Calculations on Al₂CuRu [R3m] with revTPSS yield a cell volume per atom of 13.7 Å3/atom. Calculations on IrN₂ (iridium pernitride) [Pnnm] with PBEsol yield a cell volume per atom of 9.0 Å3/atom. With LDA, we obtain for CsI₃ (cesium triiodide) [R-3m] a cell volume per atom of 42.7 Å3/atom. Experiment gives CsI3 (Pnma) a volume of 47.45 Å³/atom (diffraction). Calculations on Ru₃Ta₂Y [P4/mmm] with r2SCAN yield a cell volume per atom of 17.2 Å3/atom. Calculations on Cu3Au-type Ir₃Ta with rMS-RPBEl yield a cell volume per atom of 14.6 Å3/atom. As measured, it has a volume of 14.70 Å³/atom (diffraction). Calculations on Zr₃HfC₂N₂ [Cmmm] with r2SCAN yield a cell volume per atom of 12.4 Å3/atom. With rVV10, we obtain for 6H-cadmium(II) iodide [P3m1] a cell volume per atom of 36.6 Å3/atom. Experiment gives CdI2 (R-3m) a volume of 35.47 Å³/atom (diffraction). Calculations on Ge₃C₅ [P1] with optB88-vdW yield a cell volume per atom of 12.1 Å3/atom.